How well do first-principles methods describe α-Zr(SO4)2?

Density. Calculations give 3.69 g/cm³ with r2SCAN+rVV10 and 3.63 g/cm³ with DFT-r2SCAN. Measurements give 3.68 g/cm³ (α, single crystal, X-ray density, X-ray diffraction) and 3.71 g/cm³ (α, single crystal, direct density measurement).

Formation energy. Calculations give -2.099 eV/atom with r2SCAN+rVV10 and -2.044 eV/atom with DFT-r2SCAN. Experiment gives -2217.1 kJ/mol, or -2.089 eV/atom (formation enthalpy, 298 K) and -2243.5 kJ/mol, or -2.1138 eV/atom (formation enthalpy, 298.15 K).

Volume. Calculations give 11.59 Å³/atom with r2SCAN+rVV10 and 11.77 Å³/atom with DFT-r2SCAN. In the lab it is 11.60 Å³/atom (diffraction).